Fr2CuAgSO3 (Cm)
functional: DFT-PBEsol
remark: doubtful
⟨ε∞⟩: 4.557
isotropically averaged refractive index n(λ → ∞): 2.135

MnCo (Cmmm)
functional: DFT-PBEsol
remark: not the ground state; doubtful; without LO-TO splitting
maximum zone-center phonon frequency (no LO-TO splitting): 278 1/cm

SiGe2 (P-3m1)
functional: DFT-r2SCAN
V/N: 21.8 Å3/atom

BI3 (P63/m), at 6 GPa
functional: HSE06+D3
V/N: 28.5 Å3/atom
experimental value: BI3 (P63/m) at ambient pressure: volume 38.96 Å³/atom (diffraction)

Li2AgIrCl6 (P-3m1)
functional: DFT-HSE06
min. optical phonon freq. at Γ (imag. as negative): -54.40 1/cm

GaAl3N4 (Pm)
functional: DFT-PBEsol
Voigt–Reuss–Hill shear modulus: 116.2 GPa
Hill-averaged Young's modulus: 292.0 GPa
Poisson's ratio from the Hill-averaged bulk and shear moduli: 0.256
Vickers hardness (empirical model): 17.55 GPa
aggregate compressional wave velocity VP: 9.394 km/s

MgAg2Al2 (C2/m), at 1.5 GPa
functional: DFT (LDA)
V/N: 16.4 Å3/atom

SrIr2O6 (P-31m), +1.8% shear strain between [11-20] and [1-100]
functional: DFT-HSE06
highest spin moment of any atom: 0.001 Bohr magnetons